First-principles data

| Compound | Space group | System | Theory | Remark | Result | measured |
|---|---|---|---|---|---|---|
| IrBr$_{2}$I$_{2}$ | Cmmm | - | r²SCAN+D3(BJ) | - | density of states within about 0.2 eV of the Fermi energy 0.953 states/eV per atom | - |
| ZrTi2N3 | I4/mmm | - | TPSS | - | density of states within about 0.2 eV of the Fermi energy 0.386 states/eV per atom | - |
| V$_{2}$Ti$_{2}$CN$_{3}$ | Cmmm | - | AM05 | - | density of states within about 0.2 eV of the Fermi energy 0.523 states/eV per atom | - |
| Rh$_{6}$Ru$_{2}$Cr | C2/m | - | DFT (PBEsol) | - | density of states within about 0.2 eV of the Fermi energy 1.101 states/eV per atom; G$_{VRH}$ 156.3 GPa; E$_{Hill}$ 400.1 GPa; ν$_{VRH}$ 0.280; v$_{L}$ (polycrystal) 6.490 km/s; polycrystalline shear wave velocity 3.587 km/s | - |
| PdAuCu3 | C2/c | +4.5% shear strain between [010] and [100] | HSE06 hybrid DFT | - | density of states within about 0.2 eV of the Fermi energy 0.227 states/eV per atom | - |
| B19 PtTi | Pmma | ε$_{biax}$ = -1% in the (100) plane | DFT (PBEsol) | - | density of states within about 0.2 eV of the Fermi energy 0.947 states/eV per atom; mean Fermi velocity ⟨v$_{F}$⟩ 3.574 10⁵ m/s; E(ε) − E(0) 3.929 meV per atom; mean in-plane stress (negative in compression) -3.971 GPa | - |
| CrMn$_{2}$GeS$_{6}$ | R3 | +4.5% strain along the [0001] axis, no transverse cell relaxation | HSE06 hybrid DFT | - | density of states within about 0.2 eV of the Fermi energy 0.172 states/eV per atom; spin polarization near the Fermi level 38.80 %; max. atomic spin moment m$_{s}$ 3.839 μB | - |
| YLa$_{2}$O$_{2}$ | I4/mmm | - | r²SCAN+SOC | - | density of states within about 0.2 eV of the Fermi energy 1.020 states/eV per atom | - |
| body-centered cubic Ni | - | - | BEEF-vdW | - | density of states within about 0.2 eV of the Fermi energy 1.680 states/eV per atom; mean Fermi velocity ⟨v$_{F}$⟩ 2.616 10⁵ m/s; spin polarization near the Fermi level -70.12 %; max. atomic spin moment m$_{s}$ 0.556 μB | Ni (Fm-3m): ordered moment 0.6 μB (for Ni, reduced to saturation at 0 K) |
| Sn$_{2}$InAu$_{6}$ | C2/m | +1.5% shear, axes [100] and [010] | BEEF-vdW | - | density of states within about 0.2 eV of the Fermi energy 0.350 states/eV per atom | - |
| UPS | I4/mmm | - | DFT-LDA | - | density of states within about 0.2 eV of the Fermi energy 1.645 states/eV per atom; spin polarization near the Fermi level 54.12 %; max. atomic spin moment m$_{s}$ 1.318 μB | UPS (ZrSiS type, P4/nmm): ordered moment 1.6 μB (for U) |
| Zn$_{6}$RhMn | Fm$\bar{3}$m | - | r2SCAN meta-GGA | - | density of states within about 0.2 eV of the Fermi energy 0.487 states/eV per atom; spin polarization near the Fermi level -33.40 %; max. atomic spin moment m$_{s}$ 3.339 μB | - |
| Ni$_{6}$Ge$_{2}$Si | P$\bar{6}$2m | - | rMS-RPBEl | - | density of states within about 0.2 eV of the Fermi energy 0.342 states/eV per atom | - |
| Hf$_{2}$S$_{3}$ | C2/m | - | r2SCAN meta-GGA | - | density of states within about 0.2 eV of the Fermi energy 0.400 states/eV per atom; G$_{VRH}$ 54.89 GPa; E$_{Hill}$ 137.1 GPa; ν$_{VRH}$ 0.249; v$_{L}$ (polycrystal) 4.644 km/s; polycrystalline shear wave velocity 2.686 km/s | - |
| ordered AgSbSe$_{0.5}$S$_{2.5}$ | Cm | 1.5 GPa | r2SCAN meta-GGA | - | density of states within about 0.2 eV of the Fermi energy 0.478 states/eV per atom | - |
| NiCo$_{2}$Mo$_{3}$Si$_{3}$ | P3m1 | - | DFT (PBEsol) | - | density of states within about 0.2 eV of the Fermi energy 0.607 states/eV per atom; G$_{VRH}$ 32.41 GPa; E$_{Hill}$ 92.38 GPa; elastic stiffness constant C$_{11}$ 249.1 GPa; elastic stiffness constant C$_{12}$ 197.5 GPa; elastic stiffness constant C$_{13}$ 163.9 GPa | - |
| Fe$_{6}$NiCo | Cmmm | +6.75% shear, axes [010] and [100] | HSE06 hybrid DFT | - | density of states within about 0.2 eV of the Fermi energy 0.407 states/eV per atom; spin polarization near the Fermi level -49.07 %; max. atomic spin moment m$_{s}$ 3.135 μB; E(ε) − E(0) 7.471 meV per atom; shear stress τ 3.669 GPa | - |
| CoAu3Al4 | P-3m1 | - | HSE06 hybrid DFT | - | density of states within about 0.2 eV of the Fermi energy 0.366 states/eV per atom | - |
| NiCo$_{4}$WNb$_{2}$ | Pmmm | - | LAK | - | density of states within about 0.2 eV of the Fermi energy 0.752 states/eV per atom | - |
| purple plague (Al$_{2}$Au) | Fm$\bar{3}$m | - | r²SCAN+D4 | - | density of states within about 0.2 eV of the Fermi energy 0.293 states/eV per atom; mean Fermi velocity ⟨v$_{F}$⟩ 11.27 10⁵ m/s; G$_{VRH}$ 45.97 GPa; E$_{Hill}$ 122.6 GPa; elastic stiffness constant C$_{11}$ 165.8 GPa; elastic stiffness constant C$_{12}$ 101.3 GPa | - |
| Bi$_{3}$Al$_{3}$Pd | I4mm | keeping the PdIn$_{3}$Bi$_{3}$ lattice | DFT-LDA | doubtful: a control may not isolate what it is meant to, or may not be quite as described | density of states within about 0.2 eV of the Fermi energy 0.576 states/eV per atom | - |
| CoMnYGe$_{2}$ | I$\bar{4}$m2 | - | r2SCAN meta-GGA | - | density of states within about 0.2 eV of the Fermi energy 0.559 states/eV per atom; spin polarization near the Fermi level 63.63 %; max. atomic spin moment m$_{s}$ 3.115 μB | - |
| D022 Pd$_{3}$Nb | - | ε$_{biax}$ = +3% in the (110) plane | DFT (PBEsol) | - | density of states within about 0.2 eV of the Fermi energy 0.488 states/eV per atom; mean Fermi velocity ⟨v$_{F}$⟩ 4.442 10⁵ m/s; E(ε) − E(0) 32.01 meV per atom; mean in-plane stress (negative in compression) 11.28 GPa | - |
| MgAgAs-type PdErSb | - | - | PBEsol+SOC | - | density of states within about 0.2 eV of the Fermi energy 2.495 states/eV per atom; max. atomic spin moment m$_{s}$ 2.458 μB; maximum absolute m$_{orb}$ over all atomic sites 3.350 μB | - |
| samarium cobalt boride SmCo₃B | Pm3̄m | cell parameters taken from SmRh₃B | WC | doubtful | density of states within about 0.2 eV of the Fermi energy 2.349 states/eV per atom; spin polarization near the Fermi level 88.78 %; max. atomic spin moment m$_{s}$ 5.436 μB | - |
| MnAl | P4/mmm | -1.5% uniaxial strain along [001] | MS-PBEl | - | density of states within about 0.2 eV of the Fermi energy 0.491 states/eV per atom; mean Fermi velocity ⟨v$_{F}$⟩ 5.045 10⁵ m/s; spin polarization near the Fermi level -41.66 %; max. atomic spin moment m$_{s}$ 2.552 μB; E(ε) − E(0) 1.767 meV per atom; uniaxial normal stress (compression negative) -2.203 GPa | unstrained MnAl (τ, P4/mmm): ordered moment 1.94 μB (for Mn) |
| IrSm$_{5}$LaSe$_{2}$ | Amm2 | keeping the LaLu$_{5}$IrSe$_{2}$ lattice | HSE06 hybrid DFT | - | density of states within about 0.2 eV of the Fermi energy 0.512 states/eV per atom; spin polarization near the Fermi level 13.32 %; max. atomic spin moment m$_{s}$ 6.067 μB | - |
| SnPbSe$_{3}$ | P4/mbm | - | DFT (PBEsol) | - | density of states within about 0.2 eV of the Fermi energy 0.312 states/eV per atom | - |
| Ta$_{3}$B$_{2}$ | P4/mbm | ε$_{biax}$ = -1.5% in the (110) plane | r2SCAN meta-GGA | - | density of states within about 0.2 eV of the Fermi energy 0.243 states/eV per atom; E(ε) − E(0) 9.996 meV per atom; mean in-plane stress (negative in compression) -8.622 GPa | - |
| In$_{3}$Ir$_{4}$Fe | P4/mmm | ε$_{biax}$ = +1.2% in the (001) plane | DFT-LDA | - | density of states within about 0.2 eV of the Fermi energy 0.537 states/eV per atom; spin polarization near the Fermi level -27.93 %; max. atomic spin moment m$_{s}$ 3.123 μB; local orbital moment on the most magnetic species 0.109 μB; E(ε) − E(0) 2.733 meV per atom; mean in-plane stress (negative in compression) 2.206 GPa | - |
| MgNi$_{3}$ | I4/mmm | - | DFT (PBEsol) | doubtful: the average over energy may be far from the value at the Fermi level itself, and can even change the other way | density of states within about 0.2 eV of the Fermi energy 1.236 states/eV per atom | - |
| Ir$_{2}$YSi$_{2}$ | P4/nmm | [001] axis strained uniaxially by -1.2% | vdW-DF-C09 | - | density of states within about 0.2 eV of the Fermi energy 0.490 states/eV per atom | - |